Calculated properties

Compound & Space group & Case & Theory & Remark & Result & experiment \\
\hline
B2 AlSc & Pm$\bar{3}$m, no. 221 & - & PBE & - & elastic constant C$_{44}$ 87.54 GPa; Poisson's ratio (Hill) 0.276 & - \\
GeHfNiSi & Pm, no. 6 & ε$_{biax}$ = +2.4% in the (001) plane, all other strains zero & SCAN & - & density of states within about 0.2 eV of the Fermi energy 0.510 states/eV per atom & - \\
BiBr$_3$ (bismuth bromide) & P6$_3$22, no. 182 & ε$_{biax}$ = -4.5% in the (0001) plane, all other strains zero & LDA & - & electron effective mass 0.57 m_0 & - \\
C$_3$Ge$_3$Pb$_2$Si$_4$ & P3m1, no. 156 & - & optB88-vdW & - & formation energy per atom 0.20 eV/atom & - \\
InCrO$_3$ (indium chromium oxide) & R3c, no. 161 & - & PBEsol & - & electron effective mass 0.37 m_0 & - \\
TaMo$_3$N$_4$ (tantalum molybdenum nitride) & R$\bar{3}$m, no. 166 & at 12 GPa & WC & - & density of states within about 0.2 eV of the Fermi energy 0.636 states/eV per atom & - \\
Cr$_2$SbTe & P$\bar{6}$m2, no. 187 & ε$_{biax}$ = +2.4% in the (0001) plane, all other strains zero & LDA & - & density of states within about 0.2 eV of the Fermi energy 0.616 states/eV per atom; ⟨v$_F$⟩ 3.293 10⁵ m/s; degree of spin polarisation around E$_F$ 44.39 %; largest atomic spin magnetic moment 3.281 μB & - \\
Ge$_2$N$_8$Si$_3$Sn & Pm, no. 6 & ε_[100] = -2%, uniaxial & PBEsol & - & calculated lowest direct band-gap energy E$_{dir}$ 2.603 eV & - \\
CuFeCr4S8 & F-43m & - & PBEsol & not the ground state & density of states within about 0.4 eV of the Fermi energy 0.552 states/eV per atom; degree of spin polarisation around E$_F$ 8.11 %; largest atomic spin magnetic moment 2.996 μB & ordered moment = 3.06 μB (powder, for Fe, neutron diffraction) \\
Ti$_3$VO$_8$ (titanium vanadium oxide) & P2/m, no. 10 & - & r²SCAN & - & formation energy per atom -3.12 eV/atom & - \\
Ru2Co2Ni & R3m & - & SevenNet-l3i5 (machine-learned potential) & - & lowest Γ-point phonon frequency excluding acoustic modes (imaginary reported as negative) 55.70 cm^-1 & - \\
GeSSeSn & - & atomically thin sheet, uniaxial strain of +2% parallel to the shortest primitive vector, no Poisson relaxation & WC & - & ionization potential (IP) 4.86 eV & - \\
KScSn$_2$O$_6$ (potassium scandium tin oxide) & P4/mmm, no. 123 & at 4 GPa & PBEsol & - & volume strain ε$_V$ -2.317 % & - \\
Mg$_7$ZnO$_8$ (magnesium zinc oxide) & Cmmm, no. 65 & - & LDA & - & unit cell dimension a 5.898 angstrom; unit-cell edge length b 11.79 angstrom; cell parameter along the c axis 4.169 angstrom; volumetric mass density 4.162 g/cm³; mean distance to the closest neighbouring atom 2.078 angstrom; distance from oxygen to the closest atom in its first coordination shell 2.073 angstrom & - \\
O$_3$P$_2$ & Fd$\bar{3}$m, no. 227 & - & rev-vdW-DF2 & - & isotropic shear modulus μ (Hill approximation) 5.18 GPa; VRH-averaged elastic modulus E 12.91 GPa; elastic constant C$_{11}$ 13.03 GPa; elastic constant C$_{12}$ 6.21 GPa; elastic constant C$_{44}$ 6.85 GPa & - \\
Au & Im$\bar{3}$m, no. 229 & - & PBE & - & average volume per atom 18.3 Å³ per atom & Au (Fm-3m): volume = 16.88 Å³/atom (293 K, diffraction) \\
Al3PAsSb & P3m1 & at 6 GPa & PBE & - & average volume per atom 22.8 Å³ per atom & - \\
GaAl$_2$N$_3$ (gallium aluminum nitride) & P3m1, no. 156 & (11$\bar{2}$0)-plane biaxial strain: -1% & PBEsol & - & lowest Γ-point phonon frequency excluding acoustic modes (imaginary reported as negative) 143.3 cm^-1; one-third of the trace of the high-frequency dielectric tensor 4.946; direction-averaged n(0) 2.224 & GaAl2N3 (alloy, P63mc): refractive index = 2.174 (film, in the basal plane, prism coupling at 632.8 nm) \\
BiS$_3$Sb & - & atomically thin sheet & MACE-MPA-0 (machine-learned potential) & without LO-TO splitting & highest-frequency Γ mode without LO–TO splitting 307 cm^-1 & - \\
PbSrTi$_2$O$_6$ (lead strontium titanium oxide) & Pmm2, no. 25 & - & PBE & - & B$_0$ 59 GPa & - \\
Cd3Al & I4/mmm & at 8 GPa & PBE & - & average volume per atom 19.0 Å³ per atom & - \\
SnS$_2$ (tin sulfide) & - & atomically thin sheet & HSE06@PBE & - & calculated lowest direct band-gap energy E$_{dir}$ 2.620 eV & - \\
NbTiN$_2$ (niobium titanium nitride) & P4/mmm, no. 123 & (100)-plane biaxial strain: +2% & MS2 & - & density of states within about 0.2 eV of the Fermi energy 0.451 states/eV per atom; ⟨v$_F$⟩ 7.881 10⁵ m/s & - \\
C$_2$N$_3$Nb$_2$W$_3$ & P$\bar{6}$m2, no. 187 & (0001)-plane biaxial strain: +1% & MACE-MPA-0 (machine-learned potential) & - & elastic strain energy 3.702 meV per atom; mean in-plane normal stress in the tension-positive convention 5.493 GPa & - \\